Computed values

crystal	symmetry	case	method	remark	result	experiment
rhombohedral AlBN2	R3m, No. 160	(0001) in-plane biaxial strain of +2%	r2SCAN	doubtful	hole eff. mass (directional harmonic avg.) 0.622 m₀	-
Si2GeN4	P21/m	+2% uniaxial strain along [010], other dimensions held	PBE	-	hole eff. mass (directional harmonic avg.) 1.059 m₀	-
ZrSiC2	R3m	-	r2SCAN	-	hole eff. mass (directional harmonic avg.) 0.811 m₀	-
hexagonal WS2 (tungsten disulfide)	P63/mmc, No. 194	-	PBE	-	hole eff. mass (directional harmonic avg.) 0.621 m₀	WS2 (single layer, P63/mmc): hole mass 0.39 m_e (monolayer, film, 300 K, parabolic fit of ARPES bands)
Mg3P2	P-3m1	-	vdW-DF-C09	-	hole eff. mass (directional harmonic avg.) 0.290 m₀; G_VRH 31.83 GPa; Young's modulus E in the Hill approximation 81.72 GPa; c11 118.0 GPa; c12 54.64 GPa	-
monoclinic Mo4S4SeTe3	Cm, No. 8	-	PBE+D3(BJ)	doubtful: the gap is so narrow that the bands may be inverted	hole eff. mass (directional harmonic avg.) 2.538 m₀	-
cubic perovskite SZO	-	-	LDA	doubtful	hole eff. mass (directional harmonic avg.) 1.821 m₀	-
monoclinic HgZnS2	Cm, No. 8	uniaxially strained by -1.5% along [010]	r2SCAN	-	hole eff. mass (directional harmonic avg.) 0.320 m₀; E_strained − E_unstrained 0.972 meV/atom; tension-positive uniaxial stress -0.910 GPa	-
trigonal YAlO3 (yttrium orthoaluminate)	P3m1, No. 156	-	PBE+D3(BJ)	-	hole eff. mass (directional harmonic avg.) 1.317 m₀; G_VRH 40.06 GPa; Young's modulus E in the Hill approximation 105.4 GPa; c11 262.5 GPa; c12 121.6 GPa	-
orthorhombic lanthanum indate	-	uniaxially strained by -0.75% along [010]	PBE	-	hole eff. mass (directional harmonic avg.) 1.144 m₀; E_strained − E_unstrained 0.352 meV/atom; tension-positive uniaxial stress -0.898 GPa	-
trigonal Ga2PAs	P3m1, No. 156	-	r2SCAN	-	hole eff. mass (directional harmonic avg.) 0.187 m₀	-
orthorhombic NaLaTi2O6 (sodium lanthanum titanate)	Amm2, No. 38	-	AM05	doubtful	hole eff. mass (directional harmonic avg.) 1.333 m₀	-
moschelite (mercurous iodide)	-	-	LAK	-	hole eff. mass (directional harmonic avg.) 0.611 m₀	-
HfPtSe4	P2/m	-	mBJ	-	hole eff. mass (directional harmonic avg.) 0.364 m₀	-
ZnSnO3	R3c	-	PBE	doubtful	hole eff. mass (directional harmonic avg.) 2.433 m₀	-
W3MoS8	P-6m2	+2.25% biaxial strain in the (0001) plane	PBE+D3(BJ)	-	hole eff. mass (directional harmonic avg.) 0.594 m₀; E_strained − E_unstrained 15.26 meV/atom; mean in-plane stress (negative in compression) 6.185 GPa	-
rhombohedral Na2Li2OSe	R3m, No. 160	lattice fixed to that of Na2Li2OTe	r2SCAN	doubtful	hole eff. mass (directional harmonic avg.) 0.825 m₀	-
tetragonal Sc2O2S (scandium oxysulfide)	I4/mmm, No. 139	-	PBE	-	hole eff. mass (directional harmonic avg.) 0.638 m₀	-
scheelite-type zirconium silicate	-	-	r2SCAN	-	hole eff. mass (directional harmonic avg.) 1.508 m₀	-
Sr3ZrSn2O9	P-3m1	-	PBEsol	-	hole eff. mass (directional harmonic avg.) 1.160 m₀	-
monoclinic LaScHf2O7	C2, No. 5	uniaxially strained by +1.6% along [010], zero transverse strain	PBEsol	-	hole eff. mass (directional harmonic avg.) 1.528 m₀; E_strained − E_unstrained 0.741 meV/atom; tension-positive uniaxial stress 1.323 GPa	-
tetragonal Li2LuInO4	I-4m2, No. 119	-	r2SCAN	doubtful	hole eff. mass (directional harmonic avg.) 1.198 m₀	-
rhombohedral Sc3InN4	R-3m, No. 166	(0001) in-plane biaxial strain of -3%	LAK	-	hole eff. mass (directional harmonic avg.) 0.418 m₀	-
rhombohedral GeSb2S4	R3m, No. 160	uniaxially strained by +0.5% along [0001]	rVV10	doubtful: the gap is so narrow that the bands may be inverted	hole eff. mass (directional harmonic avg.) 0.406 m₀	-